Compound & Space group & Case & Method & Remark & Result & lab value \\
\hline
NbRu$_{2}$Ti(110) slab & P4/mmm & 6.5 Å film & PBE & - & work function 4.15 eV & - \\
4H-tin(IV) selenide & - & isolated sheet, 1 layer & HSE06@PBE & - & computed VBM–CBM gap 1.38 eV & bulk SnSe2 (P-3m1): band gap 1.0 eV \\
BiO$_{7}$SbSn$_{2}$ & Imma & - & revPBE+D3(BJ) & doubtful: it includes the strain energy of another functional's geometry & ΔE$_{f}$ -1.44 eV atom⁻¹ & - \\
ferroelectric lithium tantalate & - & neutral hydrogen interstitial, 40-atom cell, from the pure elements & MACE-MPA-0 (machine-learned potential) & - & defect formation energy 0.60 eV & - \\
CHfOZr(11$\bar{2}$0) slab & R3m & 8.1 Å film & PBEsol & - & surface energy σ 2.86 J/m2 & - \\
C$_{2}$MoSi & R3m & - & PET-OMAD-S (machine-learned potential) & - & bulk modulus 215 GPa & - \\
AlReV$_{2}$ & Fm$\bar{3}$m & - & LDA & - & volume 13.3 Å^3/atom & - \\
AlIn2GaN4 & Cm & - & LDA & - & volume 12.9 Å^3/atom & - \\
Ga2O3 & Pbcn & - & PBE & - & ΔE$_{f}$ -1.76 eV atom⁻¹ & Ga2O3 (β, C2/m): formation enthalpy -260.3 kcal/mol, or -2.258 eV/atom (298 K) \\
Al$_{4}$GaP$_{5}$(100) slab & Imm2 & 5.8 Å film & revPBE+D3(BJ) & - & ionization potential (IP) 5.49 eV & - \\
cesium peroxide (CsO) & Immm & - & CHGNet 0.3.0 (machine-learned potential) & - & volume 27.3 Å^3/atom & volume 26.11 Å³/atom (diffraction) \\
Cu$_{2}$MnSn(001) slab & Cmcm & 4.3 Å film & r2SCAN & - & DOS within ~0.2 eV of E$_{F}$ 0.422 states/eV per atom; largest atomic spin magnetic moment 4.116 Bohr magnetons & - \\
Ba$_{2}$Te$_{3}$(110) slab & I4$_{1}$md & 4.7 Å film & optB88-vdW & - & computed VBM–CBM gap 1.25 eV & - \\
CoPtNi & P3m1 & neutral Ni vacancy, 27-atom cell & r2SCAN & - & DOS within ~0.4 eV of E$_{F}$ 0.949 states/eV per atom; spin polarisation of the electronic states near the Fermi level -67.26 %; total spin magnetic moment of the cell 25.53 Bohr magnetons; largest atomic spin magnetic moment 2.069 Bohr magnetons & - \\
ScSi$_{4}$Sr(100) slab & I$\bar{4}$m2 & 6.3 Å film & PBEsol & - & work function 3.61 eV & - \\
HfS$_{8}$Sn$_{3}$ & - & isolated sheet & r2SCAN+rVV10 & - & computed VBM–CBM gap 1.18 eV & - \\